Task: estimate the DFT (PBEsol) result for C1 O4 Si1 in P2$_1$.
Answer: theoretical band-gap energy 6.37 eV

Q: What does revPBE give for Al?
A: The density of states within about 0.2 eV of the Fermi energy is 0.413 states/eV per atom and the ⟨v$_F$⟩ is 14.16 10⁵ m/s.

Task: estimate the r2SCAN meta-GGA result for La1 O6 Ti2 Y1 in P-3m1.
Answer: net spin moment 0.04 μB/atom

Q: What does HSE06 hybrid DFT give for Al1 In2 N3 in P3m1?
A: The theoretical band-gap energy is 1.30 eV.

Q: What does SevenNet-0 (machine-learned potential) give for Hf1 Mo1 Ni1 in Imma (-1% (001) biaxial strain)?
A: The atomic volume is 16.0 Å^3/atom.

Task: estimate the DFT (PBEsol) result for AlCu in R-3m.
Answer: lattice parameter a 2.748 Å, c lattice constant 12.21 Å, calculated density 5.645 g/cm³ and avg. NN distance r$_{NN}$ 2.581 Å
Experiment gives AlCu (body-centered orthorhombic) a density of 5.13 g/cm³.

Q: What does RPBE give for B1 C1 Co1 in P-6m2?
A: The density of states within about 0.2 eV of the Fermi energy is 1.026 states/eV per atom, the ⟨v$_F$⟩ is 1.872 10⁵ m/s, the DOS spin polarization near E$_F$ is -88.04 % and the maximum spin magnetic moment on a single atom is 1.635 Bohr magnetons.

Task: estimate the revPBE result for Ba2 O6 Ta1 Ti1 in P4/mmm (uniaxially strained by +1.6% along [001]).
Answer: density of states within about 0.2 eV of the Fermi energy 0.261 states/eV per atom, strain energy per atom 2.277 meV per atom and longitudinal stress in uniaxial tension (+) or compression (−) 2.998 GPa

Task: estimate the SevenNet-0 (machine-learned potential) result for N8 Sc7 Y1 in Cmmm (remark: without LO-TO splitting).
Answer: ω$_{max}$(Γ) 675 1/cm

Task: estimate the DFT (PBE) result for Bi1 O6 Pb2 Sc1 in Fm-3m (remark: doubtful).
Answer: directionally averaged hole effective mass (harmonic mean) 1.568 mₑ

Q: What does SevenNet-l3i5 (machine-learned potential) give for BaSrHf2O6 in P4/mmm?
A: The ΔE$_f$ is -3.38 eV atom⁻¹.

Task: estimate the DFT (PBEsol) result for grattarolaite (Fe3PO7) in R3m (-0.75% biaxial strain in the (0001) plane) (remark: not the ground state).
Answer: maximum spin magnetic moment on a single atom 3.694 Bohr magnetons, strain energy per atom 0.650 meV per atom and average in-plane stress (tensile positive) -1.147 GPa
Experimentally, unstrained Fe3PO7 (rhombohedral, R3m) has an ordered moment of 4.14 μB (for Fe, neutron powder diffraction).

Task: estimate the DFT (PBEsol) result for a 2D sheet of Ir1 O2.
Answer: density of states within about 0.2 eV of the Fermi energy 0.839 states/eV per atom and mean in-plane stiffness (2D Young's modulus) 135.4 N/m

Q: What does PBE+U give for Li2Ni2MnO6 in C2?
A: The atomic volume is 9.6 Å^3/atom.

Q: What does GFN1-xTB (tight binding) give for C5 Ge1 Si4 in I-4m2?
A: The electron band mass is 0.42 mₑ.

Task: estimate the SevenNet-0 (machine-learned potential) result for NbBGe2 in R3m (at 20 GPa).
Answer: atomic volume 13.8 Å^3/atom

Q: What does r2SCAN meta-GGA give for TaP in P-6m2 (-2.25% biaxial strain in the (11-20) plane)?
A: The density of states within about 0.2 eV of the Fermi energy is 0.145 states/eV per atom, the strain energy per atom is 21.49 meV per atom and the average in-plane stress (tensile positive) is -9.363 GPa.

Q: What does HSE06@PBE give for O4 Si1 Zr1 in Pmc2$_1$?
A: The theoretical band-gap energy is 6.55 eV.
Experiment gives O4 Si1 Zr1 (I41/amd) a band gap of 7.1 eV (estimate from synchrotron-excited luminescence spectra).

Task: estimate the DFT (PBEsol) result for C2 Ge2 Si3 Zr1 in P3m1.
Answer: atomic volume 14.7 Å^3/atom

Task: estimate the DFT-LDA result for Cu1 Ni1 V1 in Imm2 (uniaxially strained by -3% along [001]).
Answer: ⟨v$_F$⟩ 3.788 10⁵ m/s, strain energy per atom 10.13 meV per atom and longitudinal stress in uniaxial tension (+) or compression (−) -10.36 GPa

Task: estimate the PET-OMAD-S (machine-learned potential) result for N2 Sc1 Y1 in C2.
Answer: Voigt–Reuss–Hill shear modulus 132.4 GPa and polycrystalline Young's modulus (Hill) 316.2 GPa

Task: estimate the HSEsol result for LiScS2 in P3m1.
Answer: theoretical band-gap energy 1.53 eV

Task: estimate the DFT-LDA result for Ni1 Pt1 Si4 Ti2 in Pm (-0.5% (001) biaxial strain).
Answer: atomic volume 14.1 Å^3/atom

Task: estimate the DFT (PBE) result for Al1 Si1 Ti3 in Pm-3m (remark: without LO-TO splitting).
Answer: ω$_{max}$(Γ) 602 1/cm

Q: What does DFT (PBEsol) give for zincblende ZnS in F-43m (+1% biaxial strain parallel to (111), zero out-of-plane strain)?
A: The strain energy per atom is 2.098 meV per atom and the average in-plane stress (tensile positive) is 1.825 GPa.

Task: estimate the DFT (PBE) result for Cr1 O3 V1 in R-3.
Answer: ΔE$_f$ -2.11 eV atom⁻¹

Task: estimate the DFT (PBEsol) result for Cr1 Mn1 P8 in C2.
Answer: theoretical band-gap energy 0.00 eV

Q: What does r2SCAN meta-GGA give for O1 Zn1 in P6$_3$/mmc (remark: doubtful: it includes the strain energy of another functional's geometry)?
A: The energy difference ΔE with respect to the zincblende phase is 283.1 meV per atom.

Task: estimate the LAK result for Ca1 K1 Nb1 O6 W1 in F-43m (2.5 GPa).
Answer: density of states within about 0.2 eV of the Fermi energy 0.237 states/eV per atom

Task: estimate the SevenNet-0 (machine-learned potential) result for Nb1 O4 Ta1 in Cmmm (12 GPa).
Answer: atomic volume 11.5 Å^3/atom

Q: What does rev-vdW-DF2 give for Cl1 Fe1 O1 in P2/c (uniaxially strained by -0.5% along [100])?
A: The maximum first-shell bond length around chlorine is 2.345 Å and the strain averaged over the two transverse directions is 0.164 %.

Task: estimate the DFT (PBEsol) result for Al1 Ga1 In2 O6 in P-6m2 (2 GPa).
Answer: theoretical band-gap energy 2.12 eV